| Compound | Space group | System | Method | Result | observed |
|---|---|---|---|---|---|
| CdI2 | R-3m | sheet, 4 layers | SCAN+rVV10 | calculated E_g^dir 2.880 eV | CdI2 (P63mc): smallest direct gap 3.8 eV (at an unstated temperature, by optical reflectivity, on a single crystal) |
| CaTl₂I₄ | #12 | - | HSE | calculated E_g^dir 3.513 eV; directional harmonic mean hole mass ⟨1/m_h*⟩⁻¹ 0.492 m_e | - |
| Rb₂LiAs(010) slab | #63 | 16.4 Å slab | HSE | calculated E_g^dir 0.350 eV | - |
| KAsF₆(010) slab | #12 | 11.5 Å slab | WC | calculated E_g^dir 5.899 eV | - |
| CaScCuSe₃(001) slab | #11 | 16.9 Å slab | GGA-PBEsol | calculated E_g^dir 0.356 eV | - |
| CoAsO₄(110) slab | #74 | 10.0 Å slab | HSE | calculated E_g^dir 3.680 eV | - |
| RbGaSbH(11-20) slab | #156 | 10.9 Å slab | r2SCAN+D4 | calculated E_g^dir 1.968 eV | - |
| wolframite-type GaTaO4 | P2/c | (010) surface, 11.2 Å film | r²SCAN | calculated E_g^dir 3.712 eV | - |
| AcOCl(100) slab | #129 | 10.5 Å slab | GGA-PBEsol | calculated E_g^dir 3.997 eV | - |
| SnS | I4/m | (110) surface, 11.8 Å film | GGA-PBEsol | calculated E_g^dir 1.350 eV | bulk SnS (orthorhombic puckered-layer (Pmcn), Pnma): smallest direct gap 1.28 eV (300 K, polarized reflection/transmission) |
| Cd₅S₂SeTe₂ | #8 | - | HISS+SOC | calculated E_g^dir 1.495 eV | - |
| SnGeSeTe | R3m | (010) surface, 8.3 Å film | HISS | calculated E_g^dir 1.260 eV | - |
| GeSSe | #14 | - | r2SCAN+rVV10 | calculated E_g^dir 2.397 eV | - |
| Sr2SnS3 | C2/c | - | HSE | calculated E_g^dir 2.414 eV | - |
| BeZnTe₂ | #26 | - | HSE | calculated E_g^dir 2.704 eV | - |
| LiScSi₂O₆ clinopyroxene(001) slab | #15 | 7.5 Å slab | HISS | calculated E_g^dir 5.103 eV | - |
| InAlBP₃ | #31 | - | HISS | calculated E_g^dir 1.453 eV; directional harmonic mean hole mass ⟨1/m_h*⟩⁻¹ 0.298 m_e | - |
| LaCuS2 | P3m1 | - | HSE12 | calculated E_g^dir 3.224 eV | - |
| Ca4N2ClI | R-3m | - | r2SCAN+SOC | calculated E_g^dir 2.808 eV | - |
| NaAuC₂(110) slab | #123 | 13.1 Å slab | HSEsol | calculated E_g^dir 2.263 eV | - |
| Sc2CF2 | P-3m1 | sheet, 2 layers | vdW-DF3-opt1 | calculated E_g^dir 1.368 eV | - |
| Pt₃TeS₄Se | #146 | nanosheet, number of layers: 1 | rMS-RPBEl | calculated E_g^dir 1.727 eV | - |
| Cd₂HgTe₃(010) slab | #36 | 11.9 Å slab | HSE12s | calculated E_g^dir 1.691 eV | - |
| GeGaSbSe | #156 | nanosheet, 2-layer | HSE12 | calculated E_g^dir 1.380 eV; directional harmonic mean hole mass ⟨1/m_h*⟩⁻¹ 0.153 m_e | - |